Simulation summary

compound & symmetry & functional & result & experimental value \\
\hline
InGa3Al2Sb6 & P3m1 & M05-2X & theoretical smallest direct gap 2.926 eV & - \\
InIr2Zr & Fm-3m & TM & formation energy -0.56 eV per atom & - \\
BiAlS2 & P2/c & SCAN & theoretical band gap 0.00 eV & - \\
cubic perovskite barium zirconium oxide & - & r²SCAN & volume 14.9 Å³ per atom & volume 14.73 Å³/atom (diffraction) \\